| compound | symmetry | case | functional | theoretical bandgap energy [eV] | lab value |
|---|---|---|---|---|---|
| monoclinic Co1 Ta5(100) | C2/m | t_film = 19.2 Å | HSE06 | 0.00 | - |
| trigonal N2 Ta1 W1 | P3m1 | - | HSE06 | 0.00 | - |
| rhombohedral Ba4 Br1 H1 N2(11-20) | R-3m | t_film = 8.0 Å | HISS | 1.68 | - |
| orthorhombic Cd1 Mg1 S1 Te1 | Pmc2_1 | - | HSE12s | 2.23 | - |
| rhombohedral Ba1 Sr1 Te2(11-20) | R3m | t_film = 7.0 Å | TM | 1.71 | - |
| tetragonal Nb5 Rh1 Ta4 | P4/mmm | - | r²SCAN+rVV10 | 0.00 | - |
| MnP-type tungsten phosphide(010) | - | t_film = 9.7 Å | HSE06 | 0.00 | bulk WP (Pnma): band gap = 0 eV (a metal, no gap) |
| orthorhombic Ag2 Ca1 Ge1 S4 | I222 | - | HSE12s | 1.43 | - |
| monoclinic O6 Si1 Ti2 | Cc | - | HSE06 | 5.39 | - |
| orthorhombic Al1 Ga2 Sr1(010) | Pnma | t_film = 10.4 Å | r²SCAN | 0.00 | - |
| Fe2CoNi | Pmmm | (110) surface, 6.1 Å film | r²SCAN | 0.00 | - |
| C5 Ti3 V2 | - | (010)-oriented slab, thickness of about 8 Å, with substitution of the outermost Ti by Ta | HSE06 | 0.00 | - |
| rhombohedral lanthanum cobalt manganite(11-20) | R-3 | t_film = 8.2 Å | HSE06 | 1.43 | - |
| tetragonal F4 K1 Mo1 Na1 O2 | P4/nmm | - | HISS | 4.29 | - |
| orthorhombic Br1 Ga1 S1 | Pmn2_1 | 2D form, 2 ML | LDA | 2.18 | - |
| orthorhombic silver nitrate | P2_12_12 | - | DD-RSH-CAM | 6.30 | - |